Simulation summary

With r²SCAN, we obtain for ordered MgSi0.75Ge0.25N2 in P1 (-1.2% axial strain in the [010] direction) a volume per atom of 10.8 Å^3/atom.
Calculations on Sc2O2IBr in C2/m with rVV10 yield a volume per atom of 21.5 Å^3/atom.
With PBEsol, we obtain for cadmium magnesium sulfide (Cd2Mg5S7) in R3m a volume per atom of 23.2 Å^3/atom.
With PBEsol, we obtain for strontium copper chloride (SrCuCl4) in I4/mcm (remark: not the ground state) a volume per atom of 24.1 Å^3/atom.
Calculations on intermetallic NbNi2Mg in P4/mmm with r²SCAN yield a volume per atom of 14.9 Å^3/atom.
With r²SCAN, we obtain for In2AlN2Sb in P3m1 a volume per atom of 18.8 Å^3/atom.
With r²SCAN, we obtain for magnesium niobium oxide (Mg2Nb2O7) in C2/m a volume per atom of 13.4 Å^3/atom.
With GFN1-xTB (tight binding), we obtain for Al3PAs2 in Imm2 (+3% (001) biaxial strain) a volume per atom of 22.0 Å^3/atom.
With MACE-MPA-0 (machine-learned potential), we obtain for Ti2InN MAX phase a volume per atom of 14.6 Å^3/atom.
Calculations on ordered Ta0.5Nb0.5PtS3Se in Cm with GFN1-xTB (tight binding) yield a volume per atom of 17.0 Å^3/atom.
Calculations on intermetallic Ti3Ru4Cu in R-3m with PET-MAD-S 1.6 (machine-learned potential) yield a volume per atom of 14.0 Å^3/atom.
Calculations on Pb3Sn3Se2Te4 in C2/m with PBEsol yield a volume per atom of 30.6 Å^3/atom.
Calculations on γ-InSe in R3m (at 4.5 GPa) with r²SCAN+D4 yield a volume per atom of 26.5 Å^3/atom.
With HSE06, we obtain for strontium cadmium oxide (Sr2CdO3) in I4/mmm a volume per atom of 15.9 Å^3/atom.
With r²SCAN+rVV10, we obtain for lanthanum nickel zinc germanide (LaNiZnGe) in R3m a volume per atom of 19.4 Å^3/atom.
Calculations on hafnium indium nitride (Hf2In2N) in R-3m with AM05 yield a volume per atom of 18.2 Å^3/atom.
Calculations on CaNiBN in P4/nmm with PET-OMAD-S (machine-learned potential) yield a volume per atom of 11.4 Å^3/atom.
Calculations on intermetallic Ta2MoIr in Fm-3m with PET-MAD-S 1.6 (machine-learned potential) yield a volume per atom of 16.4 Å^3/atom.
With PBEsol, we obtain for AlGaNP in P1 (+0.75% axial strain in the [100] direction) a volume per atom of 15.2 Å^3/atom.
Calculations on intermetallic Ca2Au3 in P-3m1 with WC yield a volume per atom of 24.0 Å^3/atom.
With r²SCAN+rVV10, we obtain for δ-Al3Ni2 in P-3m1 a volume per atom of 13.4 Å^3/atom.
Calculations on tetradymite (Te2Bi2S) with HSE06+D3 yield a volume per atom of 31.4 Å^3/atom. In the lab, Te2Bi2S (R-3m) shows a volume of 32.48 Å³/atom (diffraction).
Calculations on Ag2GaBO4 in I-4 (+0.75% (001) biaxial strain) with PBEsol yield a volume per atom of 11.2 Å^3/atom.
Calculations on PbB2ZrS3O3 in P1 with PBEsol yield a volume per atom of 16.8 Å^3/atom.